First-principles data

According to PBE, Al3As2InP2 [Pm] ((001) in-plane biaxial strain of +1.6%) has a calculated direct gap Eg,dir of 1.163 eV.
According to PBEsol, low quartz (silica) ((0001) in-plane biaxial strain of +1%) has a calculated direct gap Eg,dir of 5.999 eV. Measurements on unstrained SiO2 (P42/mnm) find an optical gap of 8.75 eV (single crystal, 290 K, optical absorption threshold).
At the HSE03 level, Ge3N8Si3 [C2] (+0.8% strain applied along the [001] axis) shows a calculated direct gap Eg,dir of 4.361 eV.
At the r2SCAN level, Mg3O4Zn [R-3m] (+1% strain applied along the [0001] axis) shows a calculated direct gap Eg,dir of 3.764 eV.
At the PBEsol level, rutile (titanium dioxide) ((001) in-plane biaxial strain of +0.75%) shows a calculated direct gap Eg,dir of 1.867 eV. In the lab, unstrained TiO2 (rutile, P42/mnm) shows a smallest direct gap of 3.2 eV.
At the PBEsol level, Br2Ca4NSb [I-4m2] (external pressure of 2 GPa) shows a calculated direct gap Eg,dir of 1.386 eV.
According to PBEsol, thiospinel Co2S4Zn (+1% strain applied along the [001] axis) has a calculated direct gap Eg,dir of 0.642 eV.
According to HSE06@PBE, Al2BiLaO6 [P-3m1] has a calculated direct gap Eg,dir of 3.790 eV.
At the GW (G0W0@LDA) level, antifluorite lithium telluride [Fm-3m] (+2.25% strain applied along the [001] axis) shows a calculated direct gap Eg,dir of 4.397 eV.
At the HSE06@PBE level, LiAlTe2 [I-42d] shows a calculated direct gap Eg,dir of 3.047 eV.
According to PBEsol, cadmium diarsenide [I4_122] has a calculated direct gap Eg,dir of 0.832 eV.
At the LDA level, Co2GeS2Se [P2_1] (+2.4% biaxial (010) strain at constant perpendicular cell length) (remark: doubtful: the gap is so narrow that the bands may be crossed or inverted) shows a calculated direct gap Eg,dir of 0.457 eV.
At the r2SCAN+rVV10 level, Ge3Si11 [Imm2] (at 1.5 GPa) shows a calculated direct gap Eg,dir of 0.602 eV.
At the PBE level, InN3Sc2 [C2/m] ((001) in-plane biaxial strain of +1.6%) shows a calculated direct gap Eg,dir of 1.162 eV.
According to PBE, CsCl-type thallium iodide has a calculated direct gap Eg,dir of 1.863 eV. Measurements on TlI (Cmcm) find a band gap of 2.8 eV.
At the PBE+D3(BJ) level, Bi2BrI [Cm] (under +3% shear between [100] and [010]) shows a calculated direct gap Eg,dir of 0.405 eV. In experiments on BiBr0.5I0.5 (alloy, C2/m), the band gap is 0.1 eV (77 K, laser ARPES on cleaved).
According to LDA, O5SnW [Pm] has a calculated direct gap Eg,dir of 0.861 eV.
At the GLLB-SC level, AlGaN2 [Cm] shows a calculated direct gap Eg,dir of 4.397 eV.
At the PBEsol level, AlVO4 [P-421m] shows a calculated direct gap Eg,dir of 0.953 eV.
At the HSE06@PBE level, AlAs2Ga2Sb [Cm] shows a calculated direct gap Eg,dir of 1.253 eV.
According to LDA, NaScO2 [I41/amd] (at 4.5 GPa) has a calculated direct gap Eg,dir of 3.418 eV.
According to rev-vdW-DF2, Ge4SSe2Te [Pm] (+0.5% biaxial strain in the (001) plane) has a calculated direct gap Eg,dir of 0.681 eV.
According to LDA, Cd3SeTe2 [Imm2] has a calculated direct gap Eg,dir of 0.321 eV.
According to PBE+D3, rock-salt sodium bromide has a calculated direct gap Eg,dir of 4.302 eV. When it is measured, the band gap is 7.1 eV.